crystal & symmetry & case & functional & result & experimental value \\
\hline
SrWO4 & P2/c & - & DFT-PBEsol & average nearest-neighbor distance at the 6-coordinate Sr site 2.505 angstrom & - \\
monoclinic MgCdZn$_{2}$Se$_{2}$S$_{2}$ & C2 & (001)-plane biaxial strain: -1.5% & hybrid DFT (HSE06) & average volume per atom 23 Å^3/atom & - \\
Zn4Se3Te & I-42m & - & MACE-MPA-0+D3(BJ) (machine-learned potential) & average volume per atom 24 Å^3/atom & - \\
tetragonal Rh$_{2}$PtAl & P4/mmm & - & PET-OMat-S (machine-learned potential) & bulk modulus B 212 GPa & - \\
tetragonal VW$_{2}$B$_{2}$ & P4/mbm & - & DFT-PBEsol & C$_{33}$ 596.8 GPa; C$_{44}$ 249.7 GPa; VRH Poisson's ratio 0.228; longitudinal wave speed c$_{L}$ in a polycrystal 6.797 km/s; polycrystalline transverse sound velocity 4.035 km/s; θ$_{D}$ from the mean sound velocity 603.8 K & - \\
Sc4InN5 & Immm & - & SevenNet-0 (machine-learned potential) & modulus of rigidity (Hill average) 97.32 GPa; Young's modulus (Voigt–Reuss–Hill average) 249.2 GPa; VRH Poisson's ratio 0.280; longitudinal wave speed c$_{L}$ in a polycrystal 7.868 km/s; polycrystalline transverse sound velocity 4.347 km/s; θ$_{D}$ from the mean sound velocity 634.2 K & - \\
monoclinic KNO$_{2}$ & Cm & - & DFT-PBEsol & average volume per atom 18 Å^3/atom & volume 18.41 Å³/atom (diffraction) \\
hexagonal NaS & P$\bar{6}$m2 & - & PET-OMAD-S (machine-learned potential) & average volume per atom 22 Å^3/atom & NaS (R-3m): volume 26.23 Å³/atom (diffraction) \\